CrRu3 (space group P63/mmc) by DFT (PBEsol) → elastic shear modulus 180 GPa, Young's modulus 455 GPa
Sc5Sn3 (space group P63/mcm) by r2SCAN meta-GGA → atomic volume 23.4 Å^3/atom [experiment: volume 22.85 Å³/atom (diffraction)]
CdGa4P4S (space group R3m), element: P, hole: whole by r2SCAN, with a whole hole → first-inflection energy of the phosphorus K absorption edge with a full 1s core hole 2144.1 eV, photon energy of the first P K-edge NEXAFS peak (FCH) 2144.8 eV, X-ray absorption cross section at the first maximum of the phosphorus K edge in the full-core-hole approximation 0.219 Mb, energy of the strongest P K-edge peak (full core hole) 2144.8 eV
rock-salt ScN (space group Fm-3m) by r2SCAN meta-GGA → κph,a (300 K, r2SCAN BTE) 39.35 W/m·K, lattice thermal conductivity along the b axis at 300 K (BTE, r2SCAN) 39.35 W/m·K, κL along c at 300 K (r2SCAN-BTE) 39.35 W/m·K, κ-weighted median phonon MFP (r2SCAN, BTE, 300 K) 46.0 nm, direction-averaged phonon thermal conductivity of the isotopically pure crystal at 300 K from the Boltzmann transport equation with r2SCAN 39.36 W/m·K, 4-phonon to total scattering rate ratio for heat-carrying modes (phonon BTE, r2SCAN, 300 K) 5.3 % [experiment: thermal conductivity 27.9 W/(m K) (cubic)]
Y2IrO6(10-2) (space group P21/c) by r2SCAN meta-GGA → ionization energy 6.49 eV
Sn2SiS6 (space group C2/c) by r2SCAN+rVV10 → formation energy per atom -0.50 eV per atom
Zn2SiO4 (space group Pnma) by HSE06 hybrid DFT → calculated lowest direct bandgap 4.64 eV, mass per unit volume 4.97 g/cm^3, E_compound − E_competing phases 84 meV per atom [experiment: Zn2SiO4 (willemite, R-3): band gap 5.4 eV, density 3.9 g/cm³]
Sr5Al5Sn (space group P-6m2) by r2SCAN meta-GGA → formation energy per atom -0.42 eV per atom